Simulation summary

compound & space group & case & functional & remark & result & experiment \\
\hline
Al₂ScN₃ & Cmc2₁, No. 36 & - & GGA-PBEsol & - & volume 11.5 Å³ per atom & - \\
Na₃HF₂ & C2/m, No. 12 & (100) surface plane, 5.0 Å film & GGA-PBEsol & - & electron affinity 1.05 eV & - \\
titanium disilicide & - & (100)-oriented film, about 7 Å thick, with Hf for the outermost Ti & GGA-PBEsol & - & density of states within about 0.2 eV of the Fermi level 0.659 states/eV per atom & - \\
Fe₃Ge₂ & P6̄m2, No. 187 & (112̄0) surface plane, 5.9 Å film & GGA-PBEsol & - & magnetic moment 1.12 μB per atom & - \\
SnBiSbTe4 & - & sheet & PW91 & - & ionization energy 4.94 eV & - \\
NiFeB₂ & Pmn2₁, No. 31 & (100) surface plane, 7.7 Å film & r²SCAN & doubtful & density of states within about 0.2 eV of the Fermi level 0.422 states/eV per atom & - \\
4Hb-tantalum(IV) selenide & P6₃/mmc, No. 194 & freestanding sheet, 2 layers & DFT-LDA & doubtful & work function 5.66 eV & - \\
Ge3Sn & P21/m & (010) surface, 4.1 Å film, hydrogen-capped & vdW-DF2 & - & electron affinity 3.16 eV & - \\
fcc titanium & - & (111) surface plane, 19.0 Å film & GGA-PBE & - & work function 4.47 eV & Ti (P63/mmc): work function 4.33 eV \\
Sn₂SSe & R3̄m, No. 166 & (112̄0) surface plane, 8.4 Å film & GGA-PBE & - & surface energy 0.13 J/m² & - \\
In₃As₂P & Cmc2₁, No. 36 & - & GFN1-xTB (tight binding) & - & elastic Debye temperature 198.2 K & - \\
Zr₅CN₄ & R3̄m, No. 166 & V_Zr⁰ center (site 3 of 3), 30-atom cell, from the pure elements & DFT-LDA & doubtful: it includes the strain energy of another functional's geometry & formation energy 6.30 eV & - \\